Calculated properties

PdPtFe₂Si₂ (P4mm); WC; atomic volume: 12.9 A^3/atom
In₂Ru₄WTa (R-3m), superlattice, 1/1 stacking; HSE12s; atomic volume: 15.4 A^3/atom
AgAuNiRhMg₄ (R3m), superlattice, 1/1 stacking; PET-OMat-S (machine-learned potential); atomic volume: 16.4 A^3/atom
Co₃Nb₂Ge (P6₃/mmc); PBEsol+DMFT; largest paramagnetic-state d-shell local moment at long times: 0.173 Bohr magnetons; max. d-shell μ_inst: 1.745 Bohr magnetons; quasi-particle mass in units of the bare band mass: 1.308
La2Co2NiPt (Pmna), 2 + 2 superlattice; DFT (PBEsol); mass density: 9.311 g/cm3; mean nearest-neighbour (NN) spacing: 2.539 angstrom; unit cell dimension a: 4.028 angstrom; lattice parameter b: 16.17 angstrom; unit-cell edge length c: 7.110 angstrom; mean Ni–neighbor distance (3 nearest neighbors): 2.393 angstrom
SrBaCs₂Sb₂ (Pccm), superlattice, 1/1 stacking; DFT (PBEsol); conduction-band effective mass: 0.24 m₀
Bi₄Zn₄SrBa (P4/mmm), superlattice, 1/1 stacking; PET-OMat-S (machine-learned potential); formation energy per atom: -0.33 eV/atom
CuCoMo₂ (Pmm2); HSE06 hybrid DFT; calculated band-gap energy: 0.00 eV
MgAl2S4 (I-4); PET-OMAD-S (machine-learned potential); atomic volume: 21.6 A^3/atom; vs observed: MgAl2S4 (Pnma): volume 19.10 Å³/atom (diffraction)
B2 GaRh (Pm-3m); HSE06 hybrid DFT; density of states within about 0.4 eV of the Fermi energy: 0.287 states/eV per atom
MnSeS (P3m1), 1 + 1 superlattice; r2SCAN meta-GGA; density of states within about 0.4 eV of the Fermi energy: 0.206 states/eV per atom; electron spin polarization in an energy window around E_F: 74.20 %; maximum atom-resolved spin moment: 3.225 Bohr magnetons
SnVO₄ (P-42₁m), superlattice, 2/2 stacking; LAK (remark: doubtful); conduction-band effective mass: 5.16 m₀